Calculated properties

* Ag$_6$NbS$_8$Ta (P$\bar{4}$m2, #115): TASK calculated largest eigenvalue gap in the neighborhood of the Fermi level 2.187 eV, calculated energy gap between occupied and unoccupied states 2.187 eV
* C$_2$CsRb (Pnma, #62), neutral Cs$_{\mathrm{Rb}}$, 32 atoms/cell: DD-r2SCANH calculated largest eigenvalue gap in the neighborhood of the Fermi level 6.333 eV, calculated energy gap between occupied and unoccupied states 6.333 eV
* AlIn$_2$N$_4$Sc (P2/m, #10), C$_{\mathrm{N}}$ (next to 2 Al, 3 In and 1 Sc), 1 in every 16 substituted: HSE06 (remark: doubtful: the moment doesn't fit the electron count, so bands are partly filled on this k-mesh) calculated largest eigenvalue gap in the neighborhood of the Fermi level 1.529 eV, calculated energy gap between occupied and unoccupied states 0.000 eV, net spin magnetisation per cell 0.750 Bohr magnetons, maximum local spin moment 0.163 Bohr magnetons
* As$_5$GaIn$_5$Sb (Cm, #8), S$_{\mathrm{As}}$ (site 1 of 5), 1 in every 15 substituted: HSE06 calculated largest eigenvalue gap in the neighborhood of the Fermi level 0.242 eV, calculated energy gap between occupied and unoccupied states 0.000 eV
* MgMoO$_4$ (Cmcm, #63), neutral O$_{\mathrm{i}}$, 36 atoms/cell: HSE06 calculated largest eigenvalue gap in the neighborhood of the Fermi level 4.888 eV, calculated energy gap between occupied and unoccupied states 4.888 eV [experimental value: MgMoO4 (C2/m): optical gap = 4.97 eV (the energy at which the edge's Urbach tails converge, from 100 to 500 K, by optical absorption, on a single crystal)]
* Cs2AgCl7 (C2/m), neutral Cl vacancy (2-fold site), 30-atom cell: HSE06 calculated largest eigenvalue gap in the neighborhood of the Fermi level 1.646 eV, calculated energy gap between occupied and unoccupied states 1.231 eV, net spin magnetisation per cell 1 Bohr magnetons, maximum local spin moment 0.282 Bohr magnetons
* Al$_2$Fe$_3$W$_2$ (R3m, #160): HSE06 calculated largest eigenvalue gap in the neighborhood of the Fermi level 0.549 eV, calculated energy gap between occupied and unoccupied states 0.549 eV
* O$_5$SiSr$_3$ (P4/ncc, #130): DD-PBE0 calculated largest eigenvalue gap in the neighborhood of the Fermi level 6.818 eV, calculated energy gap between occupied and unoccupied states 6.818 eV
* CaTi2O4-type Al$_2$MgO$_4$: rev-vdW-DF2 calculated largest eigenvalue gap in the neighborhood of the Fermi level 5.367 eV, calculated energy gap between occupied and unoccupied states 5.367 eV
* AuS$_2$Sb (P$\bar{1}$, #2), Cd$_{\mathrm{Sb}}$, 1 in every 8 substituted: HSE06 calculated largest eigenvalue gap in the neighborhood of the Fermi level 1.340 eV, calculated energy gap between occupied and unoccupied states 0.000 eV
* FePS (P21/c), Os substituting for Fe, 1 in 12: HSE06 (remark: doubtful: the cell isn't fully relaxed) calculated largest eigenvalue gap in the neighborhood of the Fermi level 1.423 eV, calculated energy gap between occupied and unoccupied states 1.423 eV [experimental value: undoped FePS (arsenopyrite type, P21/c): band gap = 0.25 eV (ceramic, thermal gap, from data above 500 K, resistivity versus temperature)]
* MgO (Fm$\bar{3}$m, #225), Se$_{\mathrm{Mg}}$, 1 in every 27 substituted: HSE06 (remark: doubtful) calculated largest eigenvalue gap in the neighborhood of the Fermi level 2.232 eV [experimental value: undoped MgO (magnesia, Fm-3m): band gap = 7.8 eV]
* MoO$_4$Sr (C2/c, #15), Zr$_{\mathrm{Mo}}$, 1 in every 4 substituted: DD-RSH-CAM (remark: doubtful) calculated largest eigenvalue gap in the neighborhood of the Fermi level 4.251 eV
* GeLi$_2$MgS$_4$ (I$\bar{4}$, #82), neutral Va$_{\mathrm{S}}$, 32 atoms/cell: HSE06 calculated largest eigenvalue gap in the neighborhood of the Fermi level 3.133 eV, calculated energy gap between occupied and unoccupied states 3.133 eV
* Mg$_3$O$_4$Zn (P$\bar{4}$3m, #215), neutral Va$_{\mathrm{Zn}}$, 32 atoms/cell: PBEsol+SOC calculated largest eigenvalue gap in the neighborhood of the Fermi level 2.676 eV, calculated energy gap between occupied and unoccupied states 0.000 eV
* tetragonal AgInS$_2$, Nb$_{\mathrm{In}}$, 1 in every 10 substituted: RS-DDH calculated largest eigenvalue gap in the neighborhood of the Fermi level 0.824 eV, calculated energy gap between occupied and unoccupied states 0.477 eV, net spin magnetisation per cell 2 Bohr magnetons, maximum local spin moment 1.198 Bohr magnetons [experimental value: undoped AgInS2 (chalcopyrite, I-42d): band gap = 1.87 eV (300 K)]